LDA run on InSbTe3 (space group C2/m) (remark: doubtful: it includes the strain energy of another functional's geometry) finished: formation enthalpy = -0.12 eV/atom
PBE run on TaNb3As2P2 (space group Cm), +1.6% uniaxial deformation along [100] (remark: doubtful) finished: electronic DOS in a window of about ±0.2 eV centered on the Fermi energy = 0.164 states/eV per atom
PBEsol run on CaZnO2 (space group R-3m), R-3m order with 25% unlike pairs finished: volume = 11.5 A^3/atom
LDA run on Cu (space group Im-3m) (remark: doubtful: it includes the strain energy of another functional's geometry) finished: total energy with respect to the face-centered cubic phase = 43.19 meV per atom
CHGNet 0.3.0 (machine-learned potential) run on Zn2ScAl3O8 (space group R-3m), +1.6% isotropic strain within the (0001) plane finished: ΔE vs. the undeformed cell = 4.126 meV per atom, mean in-plane stress σ∥ (positive = tensile) = 4.036 GPa
PBE run on LiZnC12 (space group P6/mmm), +1.6% biaxial strain in the (11-20) plane finished: length of lattice vector a = 4.345 Å, lattice parameter c = 11.98 Å, ρ_calc = 1.852 g cm⁻³, mean NN distance = 1.705 Å, shortest C–neighbor distance in the first coordination shell = 1.433 Å, longest C–neighbour distance in the first coordination sphere = 1.447 Å
PBE run on TiNbRu2 (space group Fm-3m) finished: volume = 15.3 A^3/atom
WC run on MgW (space group Cmmm), -1% isotropic strain within the (010) plane finished: electronic DOS in a window of about ±0.2 eV centered on the Fermi energy = 0.537 states/eV per atom
PBE run on BaPbZrSnO6 (space group Pmm2) (remark: doubtful) finished: hole effective mass (harmonic mean over directions) = 1.742 m_0
PBEsol run on FeIr2Sn3 (space group Cmmm) finished: ρ_calc = 11.71 g cm⁻³, mean NN distance = 2.674 Å, length of lattice vector a = 5.601 Å, length of lattice vector b = 9.226 Å, lattice parameter c = 4.372 Å, average Ir-site bond length (10 nearest neighbors) = 2.727 Å
MEAM (force field) run on L12 MnNi3, -0.5% isotropic strain within the (111) plane finished: volume = 11.2 A^3/atom; vs expt.: unstrained MnNi3 (Pm-3m): volume 11.60 Å³/atom (diffraction)
PET-OMat-S (machine-learned potential) run on La3TiAl2O9 (space group P4/mmm), under biaxial strain of +3% in the (001) plane, other dimensions fixed finished: ΔE vs. the undeformed cell = 26.00 meV per atom, mean in-plane stress σ∥ (positive = tensile) = 11.12 GPa